compound & symmetry & case & measured & functional & remark & result \\
\hline
(11-20)-oriented rhombohedral La2ZnPtO6 surface & #148 & 11.4 Å thick & - & vdW-DF3-opt1 & - & ionisation energy 5.64 eV \\
tetragonal HfAuAg & #129 & gallium atom occupying a gold lattice site, 1 in every 8 substituted & - & LDA & doubtful: it includes the strain energy of another functional's geometry & energy of substitution 0.63 eV \\
tetragonal NdZnAsO & #129 & - & band gap = 1.9 eV (optical) & PBEsol+SOC & - & calculated band gap 0.00 eV \\
monoclinic Ag2Cu3F8 & #12 & - & - & optPBE-vdW & - & maximum atom-resolved spin moment 0.696 μB \\
ZnMoO4 & P2/c & Se substituting for Mo, 1 in 4 & - & HSE06 & - & energy of substitution 6.30 eV \\
tetragonal Mg2SeTe & #123 & antimony atom occupying a selenium lattice site, Sb doping level: 25% & - & HSE06 & - & calculated electronic gap between occupied and empty levels 0.000 eV \\
2H-NbS2 & P63/mmc & La substituting for Nb, 1 in 8 & - & AM05+U+SOC & - & electronic density of states near the Fermi level (within about 0.4 eV) 0.649 states/eV per atom \\
CaV2O5 & P21/m & Ir substituting for Ca, 1 in 4 & - & r2SCAN & - & lattice parameter a 5.010 angstrom; cell parameter along the b axis 3.549 angstrom; cell parameter along the c axis 11.12 angstrom; average bond length at the dopant site (8 nearest neighbors) 2.437 angstrom; volumetric strain based on volume per atom -0.721 % \\